Simulation summary

| Compound | Symmetry | Case | measured | Method | Remark | Result |
|---|---|---|---|---|---|---|
| Ba2SrCaS4 | P-1 | - | - | r2SCAN | - | mean electron mass 0.45 electron masses |
| tetragonal LaMn2GeSi | #107 | +1.5% (001) biaxial strain, out-of-plane dimension fixed | - | AM05 | - | density of states within about 0.2 eV of the Fermi level 0.660 states/eV per atom; spin polarisation near the Fermi level -19.55 %; largest spin moment on one atom 1.875 μB |
| trigonal Ba3Nb2TiO9 | #164 | - | - | PBEsol | - | density of states within about 0.4 eV of the Fermi level 0.226 states/eV per atom; shear modulus (Hill average) 103.8 GPa; Young's modulus (Hill average) 261.6 GPa; elastic constant C11 316.0 GPa; elastic constant C12 110.1 GPa; elastic constant C13 117.6 GPa |
| Mn2Zr2CSi2 | I4/mmm | - | - | PBEsol | - | density 6.284 g/cm³; mean distance to the nearest neighbour 2.175 Å; lattice constant a 3.765 Å; lattice constant c 13.44 Å; mean distance from the Si site to its 9 nearest neighbours 2.635 Å |
| orthorhombic BeAg2GeTe4 | #40 | - | - | PBEsol | - | computed band gap 0.00 eV |
| tetragonal BaBiSe2F | #129 | uniaxial strain ∥ [110]: +0.5% | - | HSE06 | - | lattice constant a 4.267 Å; lattice constant c 14.95 Å; density 6.384 g/cm³; mean distance to the nearest neighbour 2.705 Å; shortest distance from F to its first shell of neighbours 2.646 Å; longest distance from F to its first shell of neighbours 2.646 Å |
| trigonal SiC | #164 | - | SiC (3-layer polytype, F-43m): highest zone-centre phonon = 795 cm⁻¹ (Raman) | r2SCAN | without LO-TO splitting | top optical phonon 928 cm⁻¹ |
| tetragonal ordered Hf2Mo0.5W0.5Pb | #123 | - | - | rMS-RPBEl | - | density of states within about 0.2 eV of the Fermi level 0.489 states/eV per atom |
| rhombohedral Ni2AuIn4 | #166 | - | - | PBEsol | - | density of states within about 0.2 eV of the Fermi level 0.469 states/eV per atom; shear modulus (Hill average) 29.12 GPa; Young's modulus (Hill average) 79.29 GPa; Poisson's ratio (Hill average) 0.361; longitudinal speed of sound in a polycrystal 3.758 km/s; transverse speed of sound in a polycrystal 1.752 km/s |
| orthorhombic MnFe | #65 | (010) in-plane biaxial strain of +1.2% | - | PBEsol | doubtful | density of states within about 0.2 eV of the Fermi level 0.963 states/eV per atom; largest spin moment on one atom 1.468 μB; energy relative to the unstrained cell 2.613 meV/atom; mean in-plane stress, positive in tension 3.348 GPa; spin polarisation near the Fermi level -8.11 % |
| monoclinic ordered ZrNBr0.25Cl0.25I0.5 | #5 | - | - | HSE06+D3 | - | density 4.660 g/cm³; mean distance to the nearest neighbour 2.364 Å |
| tetragonal V4Co5Sb5 | #82 | - | - | PBEsol | doubtful | hole mass (harmonic mean over directions) 1.723 m_e |